{"compound": "TiZrPb2O6", "space_group": "P4mm", "system": "under biaxial strain of -3% in the (100) plane", "method": "GGA-PBEsol", "calculated E_gap [eV]": 2.0}
{"compound": "Mg4SeTe3", "space_group": "P3m1", "method": "GW (G0W0@PBE)", "calculated E_gap [eV]": 3.2}
{"compound": "CuInO", "space_group": "P-42m", "method": "PBE+D3(BJ)", "calculated E_gap [eV]": 0.0}
{"compound": "BaSiN2", "space_group": "P3m1", "method": "DFT-LDA", "calculated E_gap [eV]": 0.0, "experiment": "BaSiN2 (Cmce): optical gap = 4.1 eV (roughly, at an unstated temperature)"}